DFT results

Q: What does PBEsol give for neutral antisite Ga on the In sublattice (site 2 of 4) in Al1 Ga1 In4 P6 in #1 (36-atom simulation cell)?
A: The mean outward shift of the defect site's first shell of neighbours is -0.140 Å and the largest shift of a host atom is 0.155 Å.

Q: What does r2SCAN give for the (110) surface of NbP in I41md (4.7 Å film)?
A: The computed band gap is 0.0 eV.
In the lab, bulk NbP (non-centrosymmetric tetragonal, I41md) shows a band gap of 0 eV (metallic, no gap).

Q: What does PBE give for the (11-20) facet of C2 Ta1 V1 in #166 (film thickness 6.2 Å)?
A: The surface energy is 3.2 J/m².

Task: estimate the HSE06@PBE result for the (10-10) surface of LuF3 in P-3m1 (10.1 Å film).
Answer: electron affinity 1.9 eV

Task: estimate the PBEsol result for the (100) facet of silicon dioxide (SiO2) in #4 (film thickness 4.4 Å).
Answer: computed smallest direct gap 5.487 eV
When bulk SiO2 (P42/mnm) is measured, the optical gap is 8.75 eV (single crystal, 290 K, optical absorption threshold).

Q: What does PBEsol give for Nb1 Ru2 Ta1 in #10?
A: The formation energy is -0.3 eV per atom.

Task: estimate the PBE result for the (010) facet of Al5 As6 In1 in #8 (film thickness 12.2 Å) (remark: doubtful: it includes the strain energy of another functional's geometry).
Answer: surface energy 0.7 J/m²

Q: What does HSE06 give for a sheet of Sb2Te3 in R-3m (2 layers)?
A: The computed band gap is 0.6 eV.
As measured, bulk Sb2Te3 (rhombohedral, R-3m) has a band gap of 0.3 eV.

Task: estimate the PET-OMAD-S+D3(BJ) (machine-learned potential) result for Al2 Ga4 N1 P5 in #5.
Answer: shear modulus (Hill average) 48.93 GPa, Young's modulus (Hill average) 125.6 GPa, highest zone-centre vibration of the computed cell 600.8 cm⁻¹, energy of mixing from Ga2AlN3 and Ga2AlP3 in the I-4m2 structure 58.76 meV/atom, Poisson's ratio (Hill average) 0.283 and Vickers hardness (empirical estimate) 7.388 GPa

Q: What does PET-OMat-S (machine-learned potential) give for Ir1 Ni1 Si1 in #189?
A: The bulk modulus is 238 GPa.

Q: What does revPBE+D3(BJ) give for O substituting for N in willemite-II Si3N4 in I-43d (1 in 16) (remark: doubtful: it includes the strain energy of another functional's geometry)?
A: The substitution energy is 1.1 eV.

Q: What does SevenNet-l3i5 (machine-learned potential) give for Ba3 O10 Pb1 S2 in #8?
A: The shear modulus (Hill average) is 8.45 GPa, the Young's modulus (Hill average) is 23.30 GPa, the highest zone-centre vibration of the computed cell is 1099 cm⁻¹, the energy of mixing from Pb2SO5 and Ba2SO5 in the C2/m structure is -58.91 meV/atom, the Poisson's ratio (Hill average) is 0.378 and the longitudinal speed of sound in a polycrystal is 2.994 km/s.

Q: What does PBE+D3(BJ) give for a two-dimensional crystal of Cl4 N4 Ti3 Zr1 in #35 (1L) (remark: doubtful)?
A: The ionization potential is 6.6 eV.

Task: estimate the PBE result for a Cd atom occupying a Li lattice site in Li2 O7 Pb1 Ta2 in #139 (1/4 substitution) (remark: doubtful: it includes the strain energy of another functional's geometry).
Answer: substitution energy 3.7 eV

Q: What does r2SCAN give for Al12 As8 P1 Sb3 in #8 (remark: doubtful: it includes the strain energy of another functional's geometry)?
A: The formation energy is -0.5 eV per atom.

Task: estimate the PBE result for a two-dimensional crystal of Se1 Te1 W1 (remark: doubtful).
Answer: ionization potential 4.6 eV

Task: estimate the LDA result for Al2 In1 N6 Sc3 in #12.
Answer: energy of mixing from ScInN2 and ScAlN2 in the C2/m structure 43.06 meV/atom

Task: estimate the r2SCAN+SOC result for the (110) facet of Ru1 Ta2 W1 in #123 (film thickness 4.5 Å).
Answer: density of states within about 0.2 eV of the Fermi level 0.944 states/eV per atom

Q: What does B3LYP give for BaSrSnPbO6 in F-43m?
A: The computed band gap is 1.5 eV.

Task: estimate the rigid-ion Morse (force field) result for α-Al2O3 in R-3c.
Answer: bulk modulus 275 GPa
As measured, Al2O3 (R-3c) has a bulk modulus of 257 GPa (corundum, 298 K, isothermal, K' fixed at 4).

Task: estimate the PBEsol result for Ag1 P1 S3 in #12.
Answer: lattice constant a 11.13 Å, lattice constant b 6.732 Å, lattice constant c 7.038 Å, density 3.757 g/cm³, mean distance to the nearest neighbour 2.150 Å and β of the conventional cell 128.0 °
Measurements on Ag1 P1 S3 (C2/m) find a = 11.21, b = 6.998 Å (X-ray diffraction, on the paper's own axes).

Q: What does PBE give for a neutral As vacancy (site 4 of 5) in Al1 As5 In4 in #8 (30-atom cell, μi = μi(pure element))?
A: The formation energy is 3.2 eV.

Task: estimate the HSE06 result for the (11-20) surface of Hg2SeTe in P3m1 (8.9 Å film).
Answer: electron affinity 4.2 eV

Task: estimate the r2SCAN result for the (100) facet of polar orthorhombic zirconium dioxide (film thickness 13.3 Å).
Answer: ionization potential 7.5 eV

Q: What does PET-OMat-S (machine-learned potential) give for the (11-20) facet of Al1 In1 O3 in #161 (film thickness 5.2 Å)?
A: The surface energy is 1.1 J/m².

Task: estimate the r2SCAN result for a neutral Bi vacancy in bismuth oxyselenide (Bi2O2Se) in #139 (25-atom cell, μi = μi(pure element)).
Answer: formation energy 4.5 eV

Q: What does PET-OMAD-S (machine-learned potential) give for neutral antisite Te on the Pt sublattice (next to 6 Se) in a sheet of Pt2 Se3 Te1 (24-atom cell, μi = μi(pure element))?
A: The formation energy is 1.4 eV.

Task: estimate the r2SCAN result for the (100) facet of C1 Hf6 N5 in #12 (film thickness 6.8 Å).
Answer: computed band gap 0.0 eV

Task: estimate the PBEsol result for the (11-20) surface of TiSiC2 in P3m1 (9.7 Å film).
Answer: mean distance to the nearest neighbour 1.879 Å, distance between the film's outermost nuclei 8.446 Å and shortest distance between two atoms 1.792 Å

Task: estimate the PBEsol+D3(BJ) result for As3 In4 Sb1 in #25 (remark: doubtful: it includes the strain energy of another functional's geometry).
Answer: formation energy -0.1 eV per atom

Q: What does PBEsol give for the (11-20) facet of lanthanum monoiodide (LaI) in #194 (film thickness 9.9 Å) (remark: doubtful: it includes the strain energy of another functional's geometry)?
A: The surface energy is 0.7 J/m².

Task: estimate the r2SCAN result for Al2 Ga2 Ge1 O10 Si1 in #1.
Answer: volume 12 Å³ per atom